Compound  Symmetry  System  Method  Remark  Volume [Å³/atom]  lab value
Ga2InAs3  Imm2  pressurized to 1.5 GPa  LDA  -  23.7  -
Ni2KSe2  I4/mmm  under biaxial strain of +0.8% in the (001) plane  PBE  -  20.7  unstrained Ni2KSe2 (I4/mmm): volume 20.49 Å³/atom (300 K, diffraction)
ZnMgGe2O6  R3  -2.4% [11-20] uniaxial strain  SevenNet-l3i5 (machine-learned potential)  -  10.1  -
cubic RuSrO3  -  pressurized to 10 GPa  PBEsol  -  11.4  RuSrO3 (Pnma) at ambient pressure: volume 12.08 Å³/atom (diffraction)
Tl2Ba  P63/mmc  under biaxial strain of +1% in the (0001) plane  PBEsol  -  33.4  -
Ga4Al3PAs6  R3m  at 1.5 GPa  SCAN  -  22.0  -
NbScO4  P-4m2  -  rev-vdW-DF2  -  10.8  -
Os  P63/mmc  -  r2SCAN  -  14.0  volume 13.99 Å³/atom (diffraction)
HgCdSSe  R3m  pressurized to 4 GPa  Stillinger-Weber (force field)  -  24.8  -
Pd4GeSi3  Pm  -  PET-OMat-S (machine-learned potential)  -  15.5  -
Ni2PdPtSi4  Pm  under biaxial strain of +2% in the (010) plane  SevenNet-0 (machine-learned potential)  -  13.9  -
Ag2ScAlO4  P-3m1  -  SevenNet-0 (machine-learned potential)  -  12.8  -
ZnMgTe2  P3m1  -  MACE-MPA-0 (machine-learned potential)  -  32.3  -
Hg3Se2Te  Imm2  -  PBE  doubtful  32.7  -
hcp Zr  -  -  LAK  -  24.9  volume 23.28 Å³/atom (diffraction)
anti-Ruddlesden–Popper Bi2Ca4O  -  -  PBE  -  27.0  -
Nb2O5  I4/mmm  pressurized to 5 GPa  PBE  -  18.4  Nb2O5 (C2/c) at ambient pressure: volume 11.91 Å³/atom (diffraction)
Pb2Pd  I4/mcm  under biaxial strain of -0.5% in the (001) plane  PBE  -  24.6  unstrained Pb2Pd (I4/mcm): volume 22.95 Å³/atom (diffraction)
SnC  R-3m  -  LDA  -  16.3  -
CsCdI2Br  Pmmm  -  LDA  -  35.8  -
ZnMgSe2  Cm  +2.4% [001] uniaxial strain  PET-OMat-S (machine-learned potential)  -  25.5  -
InSr2PS6  Pmm2  -  PET-OMat-S (machine-learned potential)  -  24.7  -
AuScGe  P63mc  -  PBE  -  19.0  volume 18.34 Å³/atom (diffraction)
MoWS2Te2  P-6m2  -  PBE+D3(BJ)  -  20.4  -
rock-salt VC  Fm-3m  -  revPBE  -  9.1  volume 9.14 Å³/atom (diffraction)
Al10CoMo  R-3  under biaxial strain of +2.4% in the (0001) plane  PBEsol  -  15.3  -
As2OTe2  P4/nmm  -  PBE+D3(BJ)  -  21.9  -
Bi2RbKF8  P2/m  -  PBEsol  -  17.6  -
SnGe3HfSiN8  Pm  -0.75% [100] uniaxial strain  PBE  -  13.7  -
Cr2Sb3Nb3O14  R-3m  -  PBE+U  -  12.0  -
wurtzite MgTe  -  pressurized to 2 GPa  rSCAN  -  32.2  MgTe (P63mc) at ambient pressure: volume 33.00 Å³/atom (diffraction)
MgPbSSe  Pmm2  -  PBEsol  -  30.0  -